r²SCAN predicts that ferroelectric perovskite CdTiO₃ (Pna2₁, no. 33) has a bulk modulus of 169 GPa. As measured, CdTiO3 (perovskite, Pnma) has a bulk modulus of 212 GPa (isotropic aggregate).
r²SCAN+rVV10 gives BaCuAu (P63/mmc) a modulus of rigidity (G) of 22 GPa and an elastic modulus of 57 GPa.
r²SCAN gives NaAu₃Hf₂O₆ (C2/m, no. 12) a calculated band gap Eg of 2.04 eV.
r²SCAN predicts that Pt2Cu3Be12Ge (Imm2) has an average volume per atom of 9.5 Å3/atom.
r²SCAN+rVV10 predicts that Na₂Mo₃Te₄ (P-1, no. 2) has a net magnetic moment μ of 0.00 μB/atom.
r²SCAN with independent particles and HSE06's gap gives Ba₃CaMgSi₂N₆ (Cc, no. 9) (gap: HSE06, wavelength: 589, thickness: 500) a spread of the absorption onset energy E_onset between polarisations of 0.20 eV, an abs. coeff. (589 nm) of 0.00 per μm, a theoretical maximum solar cell efficiency for a film 500 nm thick of 1.9 %, a high-frequency dielectric constant ε∞ in the independent-particle approximation of 5.02 and an Abbe number Vd of 14.9.
r²SCAN predicts that CsThHf4Zr4N10 (P-3m1) has a net magnetic moment μ of 0.00 μB/atom.
r²SCAN gives the YbTi₈O₆ (105) surface (C2/m, no. 12) a surface energy per unit area of 1.62 J m⁻².
r²SCAN gives the Pd₁₆B₃ (10-1) surface (C2/c, no. 15) a surface energy per unit area of 1.67 J m⁻².
r²SCAN gives Ni₄Cu₄GaAl₇ (P-43m, no. 215) a net magnetic moment μ of 0.00 μB/atom.
an estimate of Ce³⁺'s light (PBEsol ΔSCF and a learned potential's force constants) predicts that CaZn(CO3)2 (P-4n2) has an estimated Stokes shift of the Ce³⁺ emission of 0.17 eV and an estimated FWHM of each of the two Ce³⁺ emission bands at 300 K of 185 meV.
r²SCAN gives the Zn(OH)F (001) surface (Pnma, no. 62) a surface energy per unit area of 0.53 J m⁻².
r²SCAN gives the Dy₂W₃O₁₂ (01-12) surface (R-3c, no. 167) (remark: 4f levels left out) an ionization potential (IP) of 8.29 eV.
r²SCAN gives NaYPt₆Au₂B₂ (P6/mmm, no. 191) a net magnetic moment μ of 0.00 μB/atom.
r²SCAN gives the CaNdSc₄O₈ (011) surface (P2₁/c, no. 14) a surface energy per unit area of 1.36 J m⁻².
r²SCAN gives the (01-12) surface of ScIn(BO3)2 (R-3) a surface energy per unit area of 1.08 J m⁻².
HSE06 predicts that Mg₁₀Sb₂Te₇ (Imm2, no. 44) has a calculated band gap Eg of 2.53 eV.
r²SCAN+rVV10 gives ordered Sn₀.₅Ge₀.₅Te (Pmc2₁, no. 26) an average volume per atom of 30.2 Å3/atom.
HSE06 predicts that NaLi₆Pb₈Cl₂₄ (C2, no. 5) has an average volume per atom of 28.9 Å3/atom.
r²SCAN+rVV10 predicts that MgIn₂S₄ (Pnma, no. 62) has a hydrogenic donor binding energy of 21.4 meV, a hydrogenic donor radius of 27.4 angstrom and a static permittivity εs in the screened Coulomb potential of a point charge of 12.2.
r²SCAN gives LiCu₃O₄ (P2/m, no. 10) a ΔHf of -1.00 eV/atom.
r²SCAN+rVV10 gives the W₅N₆ (11-21) surface (P6₃/mcm, no. 193) a surface energy per unit area of 3.15 J m⁻².
a learned potential, on slabs that it relaxed and DFT didn't predicts that Zr₃O (R-3c, no. 167) has an area-weighted surface energy of the Wulff shape (MLIP-relaxed slabs, no DFT relaxation) of 2.11 J m⁻², a percentage area of the dominant form in the equilibrium habit, from slabs optimised with a machine-learned interatomic potential and not DFT of 54 %, a Wulff shape flatness (MLIP-relaxed slabs, no DFT relaxation) of 1, a Wulff shape elongation (MLIP-relaxed slabs, no DFT relaxation) of 1.05 and an ECS sphericity from MLFF-relaxed slabs without DFT relaxation of 0.97.
r²SCAN gives ordered Ti₃In₀.₅Ga₀.₅ (Pmma, no. 51) an average volume per atom of 17.2 Å3/atom.